Computed values

orthorhombic V2Zn3O8 (Cmce)
functional: DFT-HSE06
theoretical bandgap energy: 4.33 eV
experiment: band gap = 2.96 eV (powder, UV-vis absorption edge with integrating sphere)

Cu2MgSiTeSe3 (Cm)
functional: DFT-HSE06
theoretical bandgap energy: 1.82 eV